Simulation summary

compound & symmetry & system & theory & remark & result & experiment \\
\hline
rhombohedral InHf2N & R-3m & - & PBEsol & - & Drude plasma energy (along c) 4.007 eV; resistivity times mean free path, ρλ (mean over directions) 16.87 10⁻¹⁶ Ω m²; resistivity times mean free path, ρλ (in the basal plane) 16.92 10⁻¹⁶ Ω m²; resistivity times mean free path, ρλ (along c) 16.76 10⁻¹⁶ Ω m²; energy relative to the P63/mmc structure 37.57 meV/atom; Poisson's ratio (Hill average) 0.261 & - \\
tetragonal AgCu3 & I4/mmm & - & r2SCAN & doubtful & Drude plasma energy (along c) 9.197 eV & - \\
trigonal CaSrSi4 & P-3m1 & - & r2SCAN & doubtful & Drude plasma energy (along c) 2.377 eV & - \\
HfPdNi2Ge2 & P4mm & +2% biaxial strain in the (001) plane & r2SCAN & doubtful & Drude plasma energy (along c) 3.042 eV & - \\
Pt3Zn & I4/mmm & on the lattice of Ir3Zn & r2SCAN & doubtful & Drude plasma energy (along c) 4.740 eV & - \\
Sc2GeTe & R3m & - & PBEsol & - & Drude plasma energy (along c) 2.937 eV; resistivity times mean free path, ρλ (mean over directions) 37.33 10⁻¹⁶ Ω m²; resistivity times mean free path, ρλ (in the basal plane) 41.06 10⁻¹⁶ Ω m²; resistivity times mean free path, ρλ (along c) 31.58 10⁻¹⁶ Ω m²; energy relative to the P63/mmc structure 84.63 meV/atom; Poisson's ratio (Hill average) 0.291 & - \\
RhPd3 & I4/mmm & - & PBEsol & doubtful & Drude plasma energy (along c) 5.253 eV & - \\
BaAgGa3 & I4mm & - & PBEsol & doubtful & Drude plasma energy (along c) 4.464 eV & - \\
MoRh2Al & I4/mmm & - & optPBE-vdW & - & Drude plasma energy (along c) 3.852 eV; resistivity times mean free path, ρλ (mean over directions) 9.912 10⁻¹⁶ Ω m²; resistivity times mean free path, ρλ (in the basal plane) 8.897 10⁻¹⁶ Ω m²; resistivity times mean free path, ρλ (along c) 12.84 10⁻¹⁶ Ω m² & - \\
tetragonal InPtRh2 & I4/mmm & - & r2SCAN & doubtful & Drude plasma energy (along c) 3.598 eV & - \\
tetragonal In3ZnBa & I4mm & - & r2SCAN & doubtful & Drude plasma energy (along c) 3.917 eV; resistivity times mean free path, ρλ (along c) 24.73 10⁻¹⁶ Ω m² & - \\
rhombohedral PtSrBaSi & R3m & - & r2SCAN & doubtful: two programs disagree under PBEsol & Drude plasma energy (along c) 0.844 eV; resistivity times mean free path, ρλ (along c) 172.1 10⁻¹⁶ Ω m² & - \\
infinite-layer CuSrO2 & P4/mmm & - & r2SCAN+D3(BJ)-ATM & doubtful & Drude plasma energy (along c) 0.402 eV & - \\
WPtRh & I4mm & - & r2SCAN+rVV10 & doubtful & Drude plasma energy (along c) 3.623 eV & - \\
tetragonal NbZrSe4 & I-4m2 & uniaxial ε_[001] = -1.5%, ε⊥ = 0 & r2SCAN & doubtful & Drude plasma energy (along c) 1.787 eV & - \\
rhombohedral GaAg2Ba & R-3m & - & r2SCAN & doubtful & Drude plasma energy (along c) 1.900 eV & - \\
BaRhIrAl2 & I-4m2 & on the lattice of BaRhIrSn2 & r2SCAN & doubtful & Drude plasma energy (along c) 1.702 eV; resistivity times mean free path, ρλ (along c) 62.38 10⁻¹⁶ Ω m² & - \\
tetragonal In3AlBa & I4mm & in the unit cell of BaMgIn3 & PBEsol & doubtful & Drude plasma energy (along c) 2.955 eV & - \\
In2GaTe3 & P-3m1 & -1% biaxial strain in the (0001) plane & r2SCAN & doubtful & Drude plasma energy (along c) 5.445 eV; energy relative to the unstrained cell 1.055 meV/atom & - \\
trigonal V5Ta & P-3m1 & - & PBEsol & doubtful & Drude plasma energy (along c) 6.676 eV & - \\
rhombohedral GaAu2Ba & R-3m & - & PBEsol & doubtful & Drude plasma energy (along c) 2.567 eV; resistivity times mean free path, ρλ (along c) 46.93 10⁻¹⁶ Ω m² & - \\
delafossite PdCoO2 & R-3m & - & PBEsol & doubtful: two programs disagree under PBEsol & Drude plasma energy (along c) 0.337 eV; resistivity times mean free path, ρλ (along c) 1956 10⁻¹⁶ Ω m² & plasma energy = 0.285 eV (along c, at room temperature, from a fit to reflectance spectra, on a single crystal) \\
CdTi2Mo & P4/mmm & - & PBEsol & doubtful & Drude plasma energy (along c) 3.940 eV & - \\
tetragonal ZnNiIrTa & I-4m2 & - & PBEsol & doubtful & Drude plasma energy (along c) 1.311 eV & - \\